DFT-r2SCAN run on Zr8Sn3Ge (I4mm) finished: volume = 22.3 Å³/atom
DFT-PBEsol run on SrCoF6 (R-3m) (remark: doubtful) finished: bulk modulus = 63 GPa
DFT-PBEsol run on MgCdZn3S5 (R3m) (remark: doubtful) finished: mean lattice thermal conductivity at 300 K = 8.891 W/(m K), lattice thermal conductivity along the c axis at 300 K = 4.378 W/(m K)
PET-OMAD-S (machine-learned potential) run on Ca4MgTe5 (R-3m) finished: bulk modulus = 40 GPa
DFT-PBEsol run on TlHBr (Immm) finished: density = 5.123 g/cm³, mean distance to the nearest neighbour = 2.291 Å, lattice constant a = 4.529 Å, lattice constant b = 4.629 Å, mean distance from the Tl site to its 7 nearest neighbours = 3.237 Å
MACE-MPA-0 (machine-learned potential) run on TaNi6Sn (P4/mmm) finished: elastic constant C44 = 109.3 GPa, Poisson's ratio (Hill average) = 0.291, longitudinal speed of sound in a polycrystal = 5.409 km/s, transverse speed of sound in a polycrystal = 2.939 km/s, elastic Debye temperature = 419.2 K
MACE-MPA-0 (machine-learned potential) run on Ba2As (I4/mmm), -1.5% biaxial strain in the (100) plane (remark: without LO-TO splitting) finished: highest zone-center phonon frequency = 126 cm-1
DFT-HSE06 run on RbZnSb (P63/mmc) (remark: doubtful: it includes the strain energy of another functional's geometry) finished: formation energy = -0.47 eV/atom
DFT-HSE06 run on YNaOS (R-3m) finished: mean electron effective mass = 0.42 m_e
PET-OMat-S (machine-learned potential) run on Ni2B (I4/mcm), 8 GPa finished: volume = 8.5 Å³/atom; vs experiment: Ni2B (I4/mcm) at ambient pressure: volume 8.82 Å³/atom (diffraction)
DFT-r2SCAN run on Ti2MoAl5 (I4/mmm) finished: volume = 15.4 Å³/atom
PET-OMAD-S+D3(BJ) (machine-learned potential) run on GaTe (Cm) finished: volume = 27.8 Å³/atom; vs experiment: GaTe (C2/m): volume 29.94 Å³/atom (diffraction)
DFT-HSE06 run on Li5H4F (R-3m) finished: calculated band gap = 4.71 eV
DFT-HSE06 run on Cs2SrMg2S4 (C2/m), (001) biaxial strain, ε = -1.6% (remark: without LO-TO splitting) finished: highest zone-center phonon frequency = 397 cm-1
MACE-MPA-0 (machine-learned potential) run on Ga5Sb3N6As2 (P3m1) finished: formation energy = 0.03 eV/atom
DFT-r2SCAN run on CoPdCu2N (P4/mmm) (remark: doubtful: the run may have ended in a false, metastable or unconverged electronic or spin state) finished: density of states within about 0.2 eV of the Fermi level = 0.337 states/eV per atom, spin polarisation near the Fermi level = -61.48 %, largest spin moment on one atom = 1.646 μB
SOGGA11 run on Fe6ZnSi (P4/mmm) finished: net magnetic moment = 1.48 μB/atom
DFT-r2SCAN run on MoMnIrGe (Imm2) (remark: doubtful) finished: density of states within about 0.4 eV of the Fermi level = 0.329 states/eV per atom, spin polarisation near the Fermi level = 69.89 %, highest zone-centre vibration of the computed cell = 262.2 cm⁻¹, largest spin moment on one atom = 3.265 μB
GW (G0W0 from r²SCAN) run on MgB2GeO6 (R-3) finished: calculated band gap = 7.55 eV
PET-OMat-S (machine-learned potential) run on La2NiCuC (P4/mmm) finished: lowest optical phonon at the zone centre (negative if imaginary) = 56.07 cm⁻¹
DFT-PBEsol run on ScAlN2 (R3m) finished: volume = 12.3 Å³/atom
DFT-HSE06 run on orthorhombic SnS (Pnma), (001) biaxial strain, ε = +1.5% finished: lattice constant a = 11.57 Å, lattice constant b = 4.024 Å, lattice constant c = 4.396 Å, density = 4.893 g/cm³, mean distance to the nearest neighbour = 2.611 Å, shortest distance from Sn to its first shell of neighbours = 2.611 Å; vs experiment: SnS (Pnma): a = 11.19, b = 3.98, c = 4.33 Å (295 K, synchrotron powder XRD, on the paper's own axes); unstrained SnS (herzenbergite, Pnma): density 5.22 g/cm³
PET-MAD-S 1.6 (machine-learned potential) run on ZrAl2 (P6/mmm) finished: lowest optical phonon at the zone centre (negative if imaginary) = 139.9 cm⁻¹
DFT-PBEsol run on MgCd5S4Te2 (P1) (remark: doubtful) finished: hole mass (harmonic mean over directions) = 0.590 m_e